Calculated properties

vdW-DF3-opt2 gives spessartine garnet Mn₃Al₂Si₃O₁₂ (remark: in its own antiferromagnetic order) a net moment of 0.00 μB per atom.
PBE0 predicts that VCo3 in P63/mmc has a net moment of 0.52 μB per atom.
PBE0 predicts that fluorite-type lanthanum dihydride in Fm3̄m, cubic has a net moment of 0.00 μB per atom.
r²SCAN predicts that L21 Mn₂VAl has a net moment of 1.04 μB per atom. Experiment gives it a saturation moment per atom of 0.5 μB (L2_1 Heusler).
AM05 gives full-Heusler Pd₂TiSn a net moment of 0.00 μB per atom.
rev-vdW-DF2 predicts that B2 HoRh (remark: 4f moments left out) has a net moment of 0.00 μB per atom.
r²SCAN+D3 predicts that orthorhombic gadolinium monosilicide in Pnma, orthorhombic (remark: in its own antiferromagnetic order) has a net moment of 0.00 μB per atom. When it is measured, the saturation moment per atom is 3.65 μB (single crystal, in a saturating field, 4.2 K, pulsed-field magnetization up to 40 T).
r²SCAN gives cubic LaTi₂Al₂₀ in Fd3̄m, cubic a net moment of 0.00 μB per atom.
LDA gives rutile-type chromium(IV) oxide a net moment of 0.67 μB per atom. When CrO2 (P42/mnm) is measured, the saturation moment per atom is 0.67 μB (rutile, 0 K).
LAK predicts that almandine garnet Fe₃Al₂Si₃O₁₂ (remark: in its own antiferromagnetic order) has a net moment of 0.00 μB per atom.
r²SCANh predicts that Mo2N in I41/amd has a net moment of 0.00 μB per atom.
r²SCAN0 gives L21 Pd₂TiIn a net moment of 0.32 μB per atom.